Calculations on dreyerite (BiO4V) with DD-r2SCANH yield a calculated smallest direct gap of 4.238 eV.
With r²SCAN, we obtain for monoclinic Ge4Ni3Pt3 (#8) a shortest distance from Pt to its first shell of neighbours of 2.440 Å and a longest distance from Pt to its first shell of neighbours of 2.875 Å.
Calculations on hexagonal GeRu3 (#194) with r²SCAN yield a volume of 13.7 Å³ per atom.
Calculations on orthorhombic ordered Al0.25Ga0.75N (#25) with PET-OMat-S (machine-learned potential) yield an energy of formation of -0.75 eV per atom.
Calculations on rhombohedral CoFe4Sn2 (#166) (at 12 GPa) with SevenNet-0 (machine-learned potential) yield a volume of 13.1 Å³ per atom.
With PBEsol, we obtain for rhombohedral Be2MgS5Zn2 (#160) (R3m order with 10% unlike pairs) a volume of 17.8 Å³ per atom.
Calculations on Mg4Zn2S3Te3 (P3m1) with PBEsol yield a bulk modulus of 49 GPa.
Calculations on trigonal Hg2S2SnTe (#156) with PET-MAD-S 1.6 (machine-learned potential) yield a volume of 24.5 Å³ per atom.
With PBEsol, we obtain for tetragonal In2Zr (#141) an energy of formation of -0.36 eV per atom. Experiment gives it a formation enthalpy of -0.3959 eV/atom (298 K, drop solution calorimetry in liquid aluminium).
Calculations on Co4IrAl5 (P4/mmm) with MS-B86bl (remark: doubtful: it includes the strain energy of another functional's geometry) yield an energy of formation of -0.71 eV per atom.
With rev-vdW-DF2, we obtain for hexagonal BSe (#194) a bulk modulus of 102 GPa.
With OFR2, we obtain for trigonal HfMo2Se8 (#164) (remark: doubtful) a mean electron mass of 0.80 electron masses.
Calculations on Pd5Li2Sb (I4/mmm) with PET-OMat-S (machine-learned potential) yield an energy of formation of -0.41 eV per atom.
Calculations on cubic CuPt7 (#225) (at 10 GPa) with HSE12 yield a calculated band gap of 0.00 eV.
Calculations on trigonal Cr2Fe (#164) with PBEsol yield a net moment of 0.72 μB per atom.
With r²SCAN, we obtain for tetragonal O6VW2 (#136) a volume of 10.8 Å³ per atom.
Calculations on tetragonal Co5Ta4Ti (#123) with HSE06 (remark: doubtful: it includes the strain energy of another functional's geometry) yield an energy of formation of 0.13 eV per atom.
With GLLB-SC, we obtain for spinel ZnGa2O4 (Fd-3m) (+0.8% uniaxial strain along [001]) a calculated band gap of 4.67 eV.
With r²SCAN, we obtain for orthorhombic CrCu2GeSe4 (#31) an energy of formation of -0.34 eV per atom.
Calculations on tetragonal Cd2SSe3Zn2 (#113) with PBEsol yield an onset of strong absorption (10 per μm) of 2.561 eV, a reflectance at 589 nm of 24.40 %, a refractive index at 589 nm of 2.918, an extinction coefficient at 589 nm of 0.297, a refractive index at 193 nm of 1.963 and an extinction coefficient at 193 nm of 1.825.
Calculations on IrCo11 (P-62m) with PBEsol yield a density of states within about 0.4 eV of the Fermi level of 1.029 states/eV per atom, a spin polarisation near the Fermi level of -36.45 % and a largest spin moment on one atom of 1.742 μB.
Calculations on Li4Zn3 (R-3m) (started as R-3m) with WC yield an energy of formation of -0.13 eV per atom.
With PET-OMat-S+D3(BJ) (machine-learned potential), we obtain for tetragonal La2N2Se2Sn (#139) a volume of 19.6 Å³ per atom.
With PBEsol, we obtain for CdZn5SSe5 (P3m1) an energy of formation of -0.66 eV per atom.
With r²SCAN, we obtain for monoclinic AsK3P2 (#15) (+0.8% uniaxial strain along [100]) a calculated band gap of 0.73 eV.
Calculations on Ca4RhIn3 (Pmm2) with SevenNet-l3i5 (machine-learned potential) (remark: without LO-TO splitting) yield a top optical phonon of 192 cm⁻¹.
With r²SCAN, we obtain for tetragonal HfO6Pb2Ti (#123) a volume of 13.1 Å³ per atom.
Calculations on Na4Li4HfTiO8 (P-1) with SevenNet-l3i5 (machine-learned potential) yield a volume of 11.8 Å³ per atom.
With r²SCAN, we obtain for monoclinic BaFS (#12) a mean electron mass of 1.72 electron masses.
With r²SCAN, we obtain for orthorhombic CaIrMg2 (#63) (-1% biaxial strain in the (001) plane) a lattice constant a of 4.201 Å, a lattice constant b of 10.28 Å, a lattice constant c of 8.068 Å, a density of 5.355 g/cm³, a mean distance to the nearest neighbour of 2.771 Å and a shortest distance from Ir to its first shell of neighbours of 2.698 Å.
With PET-OMat-S (machine-learned potential), we obtain for NpSi2 (C2/c) a volume of 18.1 Å³ per atom.
Calculations on Zn2SSe (Cm) with GW (G0W0@PBE) yield a calculated band gap of 2.83 eV.